DFT results

Hf3S4Se2 (space group #164), P-3m1 order with 33% unlike pairs by LDA (VWN) => calculated energy band gap 0.35 eV
cadmium chloride (CdCl2), nanosheet by HSE => electron affinity χ 3.37 eV
beta-cristobalite silica (space group #122), +1.5% biaxial strain in the (001) plane by Vashishta (force field) => V/N 14.8 Å^3/atom [experiment: unstrained SiO2 (P3121): volume 12.58 Å³/atom (diffraction)]
GeZrS3O (space group Amm2) by LDA => calculated energy band gap 0.00 eV
RhLaSi3 (space group #107), +1.2% shear strain between [100] and [001] by PET-MAD-S 1.6 (machine-learned potential) => lowest optical phonon frequency at Γ (imaginary shown as negative) 113.2 cm⁻¹
InGaO3 (space group #155), +1.5% uniaxial strain along [0001], other dimensions held by GGA-PBEsol => conduction-band effective mass 0.17 m₀
AlYN2 (space group #156) by PET-OMAD-S (machine-learned potential) => V/N 14.0 Å^3/atom
antimony telluride (Sb2Te3), nanosheet by HSE => electron affinity χ 4.02 eV
hcp Al (space group P63/mmc) by r²SCAN => V/N 16.0 Å^3/atom [experiment: Al (Fm-3m): volume 16.41 Å³/atom (diffraction)]
TiW2HfO8 (space group #47) by GGA-PBE => average DOS within approximately ±0.4 eV of the Fermi level 0.598 states/eV per atom
ordered Hf0.5Zr0.5O2 (space group #88) by GGA-PBE => heat of formation -3.42 eV atom⁻¹
SrPbRu2O6 (space group I-42m) by SevenNet-l3i5 (machine-learned potential) => lowest optical phonon frequency at Γ (imaginary shown as negative) -86.92 cm⁻¹